Computed values

Experiment gives PbSe (Fm-3m) a volume of 28.45 Å³/atom (120 K, diffraction). SevenNet-l3i5 (machine-learned potential) predicts that rock salt PbSe in Fm3̄m has a V/N of 30.1 Å^3/atom. When unstrained TaNi3 (Pmmn) is measured, the volume is 12.22 Å³/atom (diffraction). EAM (force field) predicts that orthorhombic TaNi₃ (-1.2% uniaxial deformation along [001]) has a V/N of 11.9 Å^3/atom. GGA-PBEsol predicts that orthorhombic Hg₈STe₇ in Pmmm has a V/N of 26.4 Å^3/atom. GGA-PBEsol gives MoZr2TiSi8 in Amm2 a V/N of 15.1 Å^3/atom.